compound & symmetry & system & experimental value & method & remark & result \\
\hline
ordered ZnS0.8Te0.2 & R3m, rhombohedral & at 1.5 GPa & - & GW (G0W0 from r2SCAN) & - & theoretical minimum direct band gap 1.457 eV \\
cubic Laves phase ZrCo2 & - & +1.6% uniaxial strain along [001] & - & LDA & - & theoretical Eg 0.0 eV \\
ZnPd2Cu & Fm-3m, cubic & -0.8% biaxial strain in the (110) plane & - & PBEsol & - & density of states within about 0.2 eV of the Fermi energy 0.172 states/eV per atom; average vF 9.617 10⁵ m/s; E_strain 1.721 meV per atom; average in-plane stress (σxx + σyy)/2 (tensile > 0) -2.626 GPa \\
Sn6GeSi3 & R3m & - & - & PET-OMAD-S (machine-learned potential) & without LO-TO splitting & highest-frequency Γ mode without LO–TO splitting 366 1/cm \\
Hg2Cu3 & C2/m, monoclinic & - & - & MACE-MPA-0 (machine-learned potential) & - & compression modulus 85 GPa \\
SrCaF4 & Cmmm & - & - & PBEsol & - & theoretical Eg 6.6 eV \\
Cd2Ge2AsP3 & C2 & - & - & LDA & - & theoretical minimum direct band gap 0.622 eV \\
Cs2PbCl2At2 & I4/mmm & +2% uniaxial strain along [110], other dimensions held & - & r²SCAN & - & theoretical Eg 2.6 eV \\
YPt2Li & I4/mmm, tetragonal & - & - & PBEsol & - & theoretical Eg 0.0 eV \\
KLiHgTe2 & I-4m2, tetragonal & - & - & TASK & - & directional harmonic mean hole mass ⟨1/mh*⟩⁻¹ 0.303 m0 \\
SrCaMgTeO6 & Cm, monoclinic & - & - & HSE06 & doubtful: it includes the strain energy of another functional's geometry & ΔH_mix relative to Sr2MgTeO6 (C2/m) and Ca2MgTeO6 (C2/m) 9.185 meV per atom \\
Cd3In3P3SeS2 & Cm, monoclinic & - & - & PBEsol & - & theoretical Eg 0.6 eV \\
ZnPS3 & C2/m, monoclinic & - & - & LDA & - & mean atomic volume 19 Å^3/atom \\
K2SnHfSe4 & P2/m, monoclinic & +2.25% shear strain between [100] and [010] & - & PET-MAD-S 1.6 (machine-learned potential) & - & E_strain 1.362 meV per atom; shearing stress 0.703 GPa \\
ε-NiIn & P6/mmm, hexagonal & - & - & HSE06 & - & density of states within about 0.2 eV of the Fermi energy 0.352 states/eV per atom \\
ordered Sc0.8Ga0.2N & Immm, orthorhombic & - & - & PET-OMAD-S (machine-learned potential) & - & G_VRH 142.0 GPa; polycrystalline Young's modulus (Hill) 343.2 GPa; VRH Poisson's ratio 0.209; polycrystalline P-wave velocity 8.870 km/s; polycrystalline shear wave velocity 5.383 km/s; θD from the mean sound velocity 800.4 K \\
Ba3CdO4 & Cmmm, orthorhombic & - & - & PBEsol+D3 & - & conduction-band effective mass 0.29 m0 \\
ReRh2 & Cmcm & +2% biaxial strain in the (010) plane & - & LDA & - & density of states within about 0.2 eV of the Fermi energy 0.664 states/eV per atom; E_strain 22.61 meV per atom; average in-plane stress (σxx + σyy)/2 (tensile > 0) 13.07 GPa \\
BaMgZn2Ga2 & P-3m1 & - & - & PBEsol & - & compression modulus 52 GPa \\
CdSnAsSb & R3m, rhombohedral & - & - & r²SCAN & - & unit-cell edge length a 4.476 Å; c 21.90 Å; mass per unit volume 5.609 g/cc; average nearest-neighbor distance ⟨dNN⟩ 2.662 Å; shortest bond length from As to its first coordination sphere 2.573 Å; longest As bond length in the first coordination shell 2.626 Å \\
Ca3Sc4O9 & R-3, rhombohedral & - & - & M06-SX & - & theoretical minimum direct band gap 5.567 eV \\
Mg2ScPd2 & C2/m, monoclinic & +1.6% uniaxial strain along [001] & - & PBEsol & - & longest Mg bond length in the first coordination shell 3.450 Å; average Poisson strain -0.802 % \\
CuHf2Bi3 & P-4m2, tetragonal & - & - & vdW-DF-cx & - & compression modulus 91 GPa \\
SrAl4O7 & C2/c, monoclinic & +2% uniaxial strain along [010] & unstrained SrAl4O7 (C2/c): refractive index 1.614 (at 589 nm, least principal value) & r²SCAN & - & minimum optical phonon frequency ω_min at the Γ point (imaginary modes negative) 99.90 1/cm; orientationally averaged electronic relative permittivity εr,∞ 2.656; n_avg (long-wavelength limit, mean over directions) 1.630 \\
Ba2SrSc & Pmmm, orthorhombic & - & - & r²SCAN & - & mean atomic volume 47 Å^3/atom \\
HfZr3Se6Te2 & P3m1, trigonal & - & - & mBEEF & doubtful: it includes the strain energy of another functional's geometry & enthalpy of formation -1.3 eV atom⁻¹ \\
Zn3WN4 & I-42m, tetragonal & -2% biaxial strain in the (100) plane & - & r²SCAN & - & theoretical minimum direct band gap 2.563 eV \\
zinc-blende ZnS & F-43m & +2% biaxial strain in the (110) plane & unstrained ZnS (F-43m): band gap 3.7 eV (295 K, optical transmission) & HSE06 & - & theoretical Eg 3.1 eV \\
ReO3 & P6322, hexagonal & - & ReO3 (Pm-3m): resistivity 10 μΩ cm (300 K) & PBEsol & - & intrinsic resistivity at 300 K 15 μΩ cm \\
NaCdP & P4/nmm, tetragonal & - & - & HSE06 & - & theoretical minimum direct band gap 0.952 eV \\
SrPdZn3 & I4mm, tetragonal & - & - & r²SCAN & - & theoretical Eg 0.0 eV \\
InGe2 & C2/m & - & - & PBEsol & - & mean atomic volume 21 Å^3/atom \\